Calculated properties

crystal; space group; case; method; remark; result; experiment
Sc2FeAg; P4/mmm; -; PET-OMat-S (machine-learned potential); -; volume per atom 18 A^3/atom; -
AgSbGa2S5; -; ruthenium-for-antimony substitution in a sheet, 1/4 substitution; PET-OMat-S (machine-learned potential); -; energy of substitution -0.5 eV; -
Ba2HgSb2; Cmc21; -; HSE06; -; "a 4.902 Å; unit-cell parameter b 18.32 Å; c lattice constant 8.485 Å; density ρ 6.263 g/cm3; mean distance to the closest neighbouring atom 3.149 Å; shortest nearest-neighbor distance 2.913 Å"; -
NbIr3; Pm-3m; Ru substituting for Nb, 1 in 8; r²SCAN; -; electronic DOS in a window of about ±0.4 eV centered on the Fermi energy 0.537 states/eV per atom; -
hexagonal Al3Co2RhHf3; P-62m, No. 189; -; PBEsol; -; lowest Γ-point phonon frequency excluding acoustic modes (imaginary reported as negative) 98.64 cm-1; -
triclinic In2SeS; P1, No. 1; -; r²SCAN+D4; -; calculated energy band gap 1.5 eV; -
AuCd-type IrMo; -; -; r²SCAN; -; volume per atom 15 A^3/atom; volume = 14.64 Å³/atom (diffraction)
orthorhombic AlIn2P3; C222, No. 21; neutral phosphorus vacancy defect (next to 1 Al and 3 In), 24-atom supercell, referenced to the pure elements; SCAN+rVV10; doubtful: it includes the strain energy of another functional's geometry; defect formation enthalpy ΔHf 3.1 eV; -